SrCoF$_{5}$ in C2/c; PBE+U; magnetic moment per atom: 0.00 μ_B/atom
Hf2ZrNbSe8 in P-3m1, on the lattice of Hf2ZrNbS8; PBE+D3(BJ); average nearest-neighbour interatomic distance: 2.617 Å; average distance from the Se site to its 3 nearest neighbors: 2.618 Å
LiBSiSe4 in I-4; r2SCAN; m$_{h}$* (harmonic average over directions): 0.514 m_0
B2 CoTi; r2SCAN (remark: without LO-TO splitting); maximum zone-center phonon frequency (no LO-TO splitting): 244 1/cm
Tl4Ga4S3Se5 in P3m1; PBE+D3(BJ) (remark: doubtful: the gap is so narrow that the bands may be crossed or inverted); calculated electronic band gap: 0.06 eV
Hf2Ta3N5 in R-3m; PET-OMat-S (machine-learned potential); incompressibility: 287 GPa
Ag$_{5}$CuSn$_{6}$ in P-3m1; PBE; volume: 23.1 A^3/atom
rutile GeO2 in P42/mnm; PBE; incompressibility: 202 GPa; vs expt.: bulk modulus = 258 GPa (rutile, K' assumed 7)
KTaS$_{3}$ in R3m, at p = 4 GPa; PBEsol; volume: 21.4 A^3/atom
NaPt$_{2}$S$_{3}$ in R-3m; MACE-MPA-0 (machine-learned potential); elastic modulus C$_{44}$: 4.52 GPa; VRH Poisson's ratio: 0.358
Cd4SSe2Te in P3m1; PBE; incompressibility: 43 GPa
NaLiAl$_{2}$O$_{4}$ in Pc; HSE06@PBE; calculated direct band gap: 6.051 eV
InScO$_{3}$ in R-3c; AM05; calculated electronic band gap: 1.98 eV
Mn3NCl3 in Pm-3m, on the lattice of Mg3NCl3; PW91+U; magnetic moment per atom: 2.14 μ_B/atom
SnSi3CGe3 in Amm2; SCAN; D(E) averaged from about 0.2 eV below to about 0.2 eV above E$_{F}$: 0.226 states/eV per atom
BiScO$_{3}$ in R3c; PBEsol; volume: 13.5 A^3/atom; vs expt.: BiScO3 (C2): volume = 13.73 Å³/atom (diffraction)
NbMoCo$_{10}$ in R-3; PBEsol (remark: doubtful); D(E) averaged from about 0.4 eV below to about 0.4 eV above E$_{F}$: 1.191 states/eV per atom
VSnS4 in P-3m1, -1% uniaxial strain along [1-100]; LDA (remark: doubtful); D(E) averaged from about 0.2 eV below to about 0.2 eV above E$_{F}$: 0.308 states/eV per atom; spin polarization ratio near the Fermi energy: 73.26 %
Sn$_{4}$P$_{3}$ in R-3m; rev-vdW-DF2 (remark: doubtful); D(E) averaged from about 0.2 eV below to about 0.2 eV above E$_{F}$: 0.316 states/eV per atom
AuAlTe$_{2}$ in R-3m; PBE; D(E) averaged from about 0.2 eV below to about 0.2 eV above E$_{F}$: 0.450 states/eV per atom; mean Fermi speed: 7.066 10⁵ m/s
stishovite (SiO$_{2}$) in P4$_{2}$/mnm; SevenNet-0 (machine-learned potential); incompressibility: 310 GPa; vs expt.: bulk modulus = 313 GPa (rutile type, single crystal, single-crystal XRD compression)
CsGeIBr2 in P4/mmm; r2SCAN; D$_{calc}$: 4.451 g cm⁻³; average nearest-neighbour interatomic distance: 3.051 Å; lattice parameter along the a axis: 5.574 Å; lattice constant c: 5.911 Å; average distance from the Ge site to its 6 nearest neighbors: 2.843 Å
Co$_{2}$ZnC in Fm-3m; MACE-MPA-0 (machine-learned potential) (remark: without LO-TO splitting); maximum zone-center phonon frequency (no LO-TO splitting): 294 1/cm
BaFe$_{2}$SnO$_{6}$ in P4/mmm, at p = 1.5 GPa; PBEsol; magnetic moment per atom: 0.65 μ_B/atom